Simulation summary

## BiSbSe2Te, 2D form, +3% biaxial strain in its plane
DFT-PBE results
⟨d_NN⟩: 2.951 Å
thickness between the outermost atoms: 7.019 Å
shortest Bi–neighbor distance in the first coordination shell: 2.910 Å
longest Bi–X distance (X = first-shell neighbor): 3.282 Å

## L21 MnCo2Si
DFT-PBE results
magnetization M: 1.25 μ_B/atom
observed: saturation moment per atom = 1.225 μB

## Pb2ZrTiO6 (lead zirconium titanium oxide) (R3m)
DFT-PBEsol results
theoretical density: 8.109 g/cm³
⟨d_NN⟩: 2.050 Å
a: 5.703 Å
lattice parameter c: 14.16 Å
minimum Pb–neighbor distance d_min: 2.443 Å

## Sr3Zr2O7 (strontium zirconium oxide) (I4/mmm)
SevenNet-0 (machine-learned potential) results
cell volume per atom: 15.5 Å³/atom

## ordered Ta1.5Nb1.5Ge (R32), -0.75% uniaxial strain along [0001]
PET-OMAD-S (machine-learned potential) results
cell volume per atom: 16.7 Å³/atom

## Cu3Au-type SnPt3, -2.25% biaxial strain in the (110) plane
DFT-PBEsol results
cell volume per atom: 15.8 Å³/atom
observed: unstrained SnPt3 (Pm-3m): volume = 16.00 Å³/atom (diffraction)

## Ti4Si3Ge (P2/m)
DFT (LDA) results
ΔH_f: -0.58 eV per atom

## ZnCdSSe (R3m), -0.5% biaxial strain in the (0001) plane
DFT-PBEsol results
energy relative to the unstrained structure: 0.372 meV atom⁻¹
average in-plane stress (tensile positive): -0.512 GPa

## CoZnO2 (P-4m2)
rigid-ion Morse (force field) results
cell volume per atom: 11.8 Å³/atom

## IrCo3Si4 (iridium cobalt silicide) (R3)
MACE-MPA-0 (machine-learned potential) results
lowest Γ-point phonon frequency excluding acoustic modes (imaginary reported as negative): 122.8 cm⁻¹

## BAlAsSb (P3m1), at 4 GPa
DFT-PBEsol results
cell volume per atom: 19.6 Å³/atom

## VFe2Al (Fm-3m)
DFT (LDA) results
lowest Γ-point phonon frequency excluding acoustic modes (imaginary reported as negative): 240.3 cm⁻¹

## NiCdGa4Bi4 (C222)
DFT-PBEsol results
ΔH_f: 0.09 eV per atom

## TaTi3Se8 (tantalum titanium selenide) (P-3m1)
DFT (LDA) results
cell volume per atom: 20.0 Å³/atom

## AgAlO2 (P63/mmc), +1% biaxial strain in the (0001) plane
DFT-PBEsol results
lattice strain Δd/d_0 of the (0001) planes: -0.296 %

## Ti3MoSi4 (Pm)
DFT-PBEsol results
cell volume per atom: 14.3 Å³/atom

## 10H-ZnS (P63mc), -3% uniaxial strain along [11-20]
Stillinger-Weber (force field) results
cell volume per atom: 19.6 Å³/atom
observed: unstrained ZnS (10-layer polytype, P63mc): volume = 19.76 Å³/atom (diffraction)

## ThCo5 (P6/mmm)
DFT-r2SCAN results
remark: doubtful: it includes the strain energy of another functional's geometry
ΔH_f: -0.05 eV per atom
observed: formation enthalpy = -102 kJ/mol, or -0.176 eV per atom (give or take 0.024, by direct synthesis calorimetry)

## CuPt-type AgPt
DFT-r2SCAN results
electronic density of states near the Fermi level (within about 0.2 eV): 0.376 states/eV per atom
average Fermi velocity: 8.987 10⁵ m/s

## PdS2 (I41/amd)
SevenNet-l3i5 (machine-learned potential) results
ΔH_f: 0.02 eV per atom
observed: PdS2 (Pbca): formation enthalpy = -81.2 kJ/mol, or -0.281 eV/atom (298 K)

## Ge11Sn (Cm)
DFT-PBEsol results
ΔH_f: 0.02 eV per atom

## TaPO (P21/c)
DFT-r2SCAN results
theoretical density: 8.754 g/cm³
⟨d_NN⟩: 2.155 Å
a: 5.840 Å
lattice parameter b: 5.643 Å
lattice parameter c: 5.303 Å
cell angle beta (conventional cell): 98.32 deg

## AgCuMn2Sb2 (silver copper manganese antimonide) (P-4m2)
DFT (LDA) results
remark: doubtful: it includes the strain energy of another functional's geometry
ΔH_f: 0.36 eV per atom

## AlBN2 (P3m1), at 2 GPa
DFT-PBEsol results
lowest Γ-point phonon frequency excluding acoustic modes (imaginary reported as negative): 301.3 cm⁻¹
average high-frequency dielectric constant: 4.930